DFT results

| compound | space group | system | method | remark | highest zone-center phonon frequency [cm-1] | experimental value |
|---|---|---|---|---|---|---|
| zinc-blende GaN | F-43m | +2.4% biaxial strain in the (110) plane | PBE | without LO-TO splitting | 503 | unstrained GaN (F-43m): highest zone-centre phonon = 552 cm⁻¹ |